- O3-type potassium chromite: DFT-r2SCAN maximum local moment m_max 2.44 μB, magnetization 0.00 T, ferromagnetic stabilization energy relative to the lowest competing magnetic order -11 meV per magnetic atom
- tetragonal AlCd2CuTe4 (I-42m): r²SCAN+rVV10 density ρ 5.60 g cm⁻³, energy relative to the most stable decomposition products 14 meV atom⁻¹, cohesive energy E_c 3.01 eV per atom
- hexagonal CsMgCl3 (caesium magnesium chloride) (P63/mmc): evGW0 computed energy gap 8.95 eV; vs experimental value: band gap = 8.5 eV
- orthorhombic SiSe (silicon monoselenide) (Cmc21): optB86b-vdW flatness of the Wulff construction 3.466, area fraction of the dominant facet family in the Wulff shape 61 %, weighted surface energy γ̄ (Wulff shape) 0.36 J/m2, E_form (5 nm NP) -0.167 eV per atom
- K2NaBP2 (C2/m): HSE06+D3 computed direct band gap 2.78 eV, density ρ 1.91 g cm⁻³, energy relative to the most stable decomposition products 22 meV atom⁻¹
- monoclinic Cu7Li5 (C2/m): DFT-r2SCAN net magnetization 0.00 μ_B/atom
- Ta2Re3Mn (P63/mmc): DFT-r2SCAN maximum local moment m_max 2.75 μB, magnetization 0.00 T, absolute DOS spin polarization at E_F 0.00 %, ferromagnetic stabilization energy relative to the lowest competing magnetic order -43 meV per magnetic atom
- hexagonal BaSn3(10-10) surface (P63/mmc): DFT-r2SCAN (remark: on (10−10), next to Ba and Sn) dissociative chemisorption energy of H2O with fragments on neighbouring sites at the r²SCAN level -0.07 eV
- orthorhombic Pt2Y3Zn3 (Cmcm): DFT-r2SCAN net magnetization 0.00 μ_B/atom
- cubic Ge7Ir3 (Im-3m): DFT-r2SCAN density ρ 10.93 g cm⁻³, energy relative to the most stable decomposition products 10 meV atom⁻¹, cohesive energy E_c 5.08 eV per atom, DOS at E_F 0.07 per eV per atom
- CuV2O6 (P-1): r²SCANh (remark: the magnetic order is undecided) maximum local moment m_max 0.72 μB, magnetization 0.11 T, ferromagnetic stabilization energy relative to the lowest competing magnetic order 0.0 meV per magnetic atom; vs experimental value: ordered moment = 0.7 μB (triclinic, for Cu, 0 K, powder neutron diffraction with NMR extrapolation)
- monoclinic GaRa3Zn2 (C2/c): DFT-r2SCAN density ρ 6.54 g cm⁻³, energy relative to the most stable decomposition products 20 meV atom⁻¹, cohesive energy E_c 1.89 eV per atom, DOS at E_F 0.59 per eV per atom
- triclinic Ag16Ge7O24P(0 1 -1) surface (P1): DFT-r2SCAN E_surf 0.65 J/m2
- monoclinic IrMgO4 (P2/c): DFT-r2SCAN formation energy -1.46 eV per atom
- C3Si2Ti5 MAX phase: DFT-r2SCAN density ρ 4.46 g cm⁻³, energy relative to the most stable decomposition products 12 meV atom⁻¹, cohesive energy E_c 6.45 eV per atom, DOS at E_F 0.27 per eV per atom
- rhombohedral InS3Sm (R3c): r²SCAN+rVV10 (remark: 4f moments left out) net magnetization 0.00 μ_B/atom
- tetragonal Ga2GeSe (I-42d): the study of doping limits (r²SCAN, against HSE06's band edges) n-type pinning energy below the CBM 0.145 eV, VBM-referenced Fermi energy at the hole-doping limit 0.14 eV
- orthorhombic La2O4Zn (Pnma), Se at an interstitial site (Se_i): DFT-r2SCAN E_b of one added Se atom -1.08 eV, excess volume of the cell with one added Se atom over the pristine cell 12.3 Å3, net cell magnetic moment change ΔM for one added Se atom 0.00 μB
- tetragonal ZnCN2 (zinc carbodiimide) (I-4m2): r²SCAN+rVV10 volume per atom 12.8 Å³/atom; vs experimental value: ZnCN2 (I-42d): volume = 13.16 Å³/atom (293 K, diffraction)
- tetragonal Bi4HfTi4 (I4/m): DFT-r2SCAN net magnetization 0.51 μ_B/atom
- tetragonal BeCdS2 (I-42d): HSE06 with spin-orbit coupling where it matters, at 300 K valence-band DOS effective mass m_d* from HSE06 0.91 m0
- cubic double perovskite Ba2BiO6Y(1 0 0) surface: band alignment in G0W0 (on r²SCAN's bands) (remark: from the mean of two faces 0.6 eV apart; the crystal distorts in a learned potential) ionization energy (G0W0) 6.11 eV, electron affinity χ at the G_0W_0 level 1.73 eV, VBO for holes coming from GaAs (G₀W₀, most stable face) 0.38 eV, limiting band-offset barrier for carriers from GaAs (G₀W₀) 0.38 eV, E_CBM − E_CBM(GaAs) for the most stable facet in G₀W₀ 2.44 eV
- rhombohedral AlSSbZn (R3m): DFT-r2SCAN high-frequency dielectric constant ε_∞ (r2SCAN) 7.85
- tetragonal O5Pr2S2Ti2 (I4/mmm): DFT-r2SCAN volume per atom 15.9 Å³/atom
- tetragonal GeMgRu (P4/nmm): DFT-r2SCAN density ρ 6.36 g cm⁻³, energy relative to the most stable decomposition products -87 meV atom⁻¹, cohesive energy E_c 4.33 eV per atom, DOS at E_F 0.31 per eV per atom
- monoclinic Ba2Se4Si (P21/m): DD-r²SCANH with spin-orbit coupling computed energy gap 3.83 eV
- monoclinic AlTaO4 (aluminum orthotantalate) (C2/m): DFT-HSE06 computed direct band gap 6.12 eV, computed band gap with SOC 5.78 eV
- Ba15CrP48 (P1): r²SCAN+rVV10 computed energy gap 0.46 eV
- Heusler Ni2TiGa (Fm-3m): DFT-r2SCAN volume per atom 12.4 Å³/atom; vs experimental value: volume = 12.71 Å³/atom (diffraction)
- As4S3 (R-3m): r²SCAN+D4 formation energy -0.05 eV per atom
- monoclinic ordered Cd0.125Zn0.875O (Cm): DFT-HSE06 volume per atom 12.4 Å³/atom
- Ge (germanium): r²SCAN+rVV10 density ρ 5.34 g cm⁻³, energy relative to the most stable decomposition products -1 meV atom⁻¹, cohesive energy E_c 4.06 eV per atom; vs experimental value: density = 5.32 g/cm³ (α), cohesive energy = 377 kJ/mol (heat of atomization)